Computed values

## ilmenite CdO$_3$Sn (space group #148)
r2SCAN meta-GGA results
volume: 13.1 Å³ per atom

## Pt$_5$Se$_8$Te$_2$ (space group #156)
rMS-RPBEl results
density of states within about 0.4 eV of the Fermi level: 0.296 states/eV per atom

## AgBa$_4$NiO$_8$ (space group #65)
r2SCAN meta-GGA results
volume: 15.4 Å³ per atom

## Hf$_2$W (space group #12)
r2SCAN meta-GGA results
density of states within about 0.2 eV of the Fermi level: 0.800 states/eV per atom

## TiMoReSe6 (space group Cm), -1.2% biaxial strain in the (010) plane
r2SCAN+rVV10 results
density of states within about 0.2 eV of the Fermi level: 0.223 states/eV per atom
energy relative to the unstrained cell: 2.348 meV/atom
mean in-plane stress, positive in tension: -1.386 GPa

## rhombohedral P, biaxial ε$_∥$ = -2%, (0001) plane
r2SCAN+D3(BJ) results
strain normal to the (0001) plane: 1.482 %

## In5AlGa2PAs7 (space group Pm)
GW (G0W0@HSE06) results
calculated band gap: 0.87 eV

## C$_2$Pb$_2$Ta$_3$Ti (space group #156)
HSEsol results
density of states within about 0.2 eV of the Fermi level: 0.322 states/eV per atom

## Ti7Cu (space group I4/mmm)
r2SCAN meta-GGA results
formation energy: 0.04 eV per atom

## C18H10Cl2O2S2 (space group P-1), -3.6% uniaxial strain along [100]
rVV10 results
volume: 10.8 Å³ per atom
experimental value: unstrained C18H10Cl2O2S2 (P-1): volume 11.20 Å³/atom (130 K, diffraction)

## Mn$_4$TiW (space group #164)
r2SCAN meta-GGA results
density: 10.21 g/cm³
mean distance to the nearest neighbour: 2.442 Å
lattice constant a: 4.689 Å
lattice constant c: 7.711 Å
mean distance from the Ti site to its 16 nearest neighbours: 2.785 Å

## Al$_3$As$_2$CuSe$_2$ (space group #115)
DFT (PBEsol) results
lowest optical phonon at the zone centre (negative if imaginary): 58.62 cm⁻¹

## Mg$_3$Se$_2$Te (space group #71), biaxial ε$_∥$ = +2%, (010) plane
DFT-LDA results
calculated band gap: 0.65 eV

## AlFeGe (space group #131)
WC results
density of states within about 0.2 eV of the Fermi level: 0.633 states/eV per atom

## Al$_2$CdO$_4$ (space group #74), biaxial ε$_∥$ = +1.5%, (001) plane
HSE06 hybrid DFT results
electron effective mass: 0.31 electron masses

## C$_2$Ge$_2$Sn (space group #46)
DFT (PBEsol) results
formation energy: 0.62 eV per atom

## Pb2Hg2SnSe5 (space group R3m)
vdW-DF2 results
remark: doubtful: it includes the strain energy of another functional's geometry
formation energy: -0.17 eV per atom

## C$_2$CdMgN$_4$ (space group #166)
PET-OMat-S (machine-learned potential) results
elastic constant C44: 15.03 GPa
Poisson's ratio (Hill average): 0.354

## FHOSr (space group #186)
HSE06+BSE results
binding energy of the lowest direct exciton: 1.216 eV
energy of the lowest bright exciton: 5.387 eV
refractive index at 589 nm with excitons: 1.642

## FeNi$_9$Ti$_2$ (space group #123)
optB88-vdW results
density of states within about 0.4 eV of the Fermi level: 0.589 states/eV per atom
spin polarisation near the Fermi level: -23.14 %
largest spin moment on one atom: 3.011 μB

## AuBiOS (space group #67)
MACE-MPA-0 (machine-learned potential) results
formation energy: -0.68 eV per atom

## In2AlGaSe6 (space group R3m), +1.5% uniaxial strain along [11-20]
r2SCAN+D3(BJ) results
hole mass (harmonic mean over directions): 0.711 m_e
energy relative to the unstrained cell: 1.423 meV/atom
uniaxial stress, positive in tension: 1.210 GPa

## Co$_2$Ga$_2$Ge (space group #164), biaxial ε$_∥$ = +2%, (0001) plane
N12 results
density of states within about 0.2 eV of the Fermi level: 0.692 states/eV per atom
energy relative to the unstrained cell: 9.647 meV/atom
mean in-plane stress, positive in tension: 5.895 GPa

## Al$_2$Ir$_2$MnNiZr$_2$ (space group #115)
PBEsol+SOC results
calculated band gap: 0.00 eV

## Ag$_2$Cu$_3$Pt$_4$ (space group #44), lattice fixed to that of Rh$_4$Cu$_3$Ag$_2$
DFT (PBEsol) results
mean distance to the nearest neighbour: 2.587 Å
mean distance from the Pt site to its 12 nearest neighbours: 2.684 Å

## Si$_2$V (space group #139)
DFT-LDA results
calculated band gap: 0.00 eV
experimental value: Si2V (P6222): band gap 0 eV (a metal, no gap)

## AuTa$_6$V$_2$ (space group #71)
DFT (PBEsol) results
lowest optical phonon at the zone centre (negative if imaginary): 75.83 cm⁻¹

## MnO$_8$Sc$_2$Te (space group #65), AFM, alternating (110) planes
DFT (PBEsol) results
magnetic moment: 0.00 μB per atom

## CoLa$_3$O (space group #221)
r2SCAN meta-GGA results
density of states within about 0.2 eV of the Fermi level: 1.107 states/eV per atom
spin polarisation near the Fermi level: -11.55 %
largest spin moment on one atom: 2.024 μB

## Mg$_2$SSe$_3$Zn$_2$ (space group #160), lattice fixed to that of Cd$_2$Zn$_2$SSe$_3$
r2SCAN meta-GGA results
electron effective mass: 0.18 electron masses

## orthorhombic Cl$_2$Pb, +2.25% shear, axes [010] and [100]
r2SCAN meta-GGA results
lowest optical phonon at the zone centre (negative if imaginary): 24.53 cm⁻¹
mean electronic relative permittivity: 4.557
long-wavelength refractive index (mean over directions): 2.135
experimental value: unstrained Cl2Pb (Pnma): electronic permittivity 4.5 (square of refractive index), refractive index 2.199 (298 K)

## Ag$_2$S$_8$SnY$_2$Zr (space group #12)
MACE-MPA-0 (machine-learned potential) results
shear modulus (Hill average): 21.43 GPa
Young's modulus (Hill average): 57.14 GPa
Poisson's ratio (Hill average): 0.333
longitudinal speed of sound in a polycrystal: 4.515 km/s
transverse speed of sound in a polycrystal: 2.259 km/s
elastic Debye temperature: 260.5 K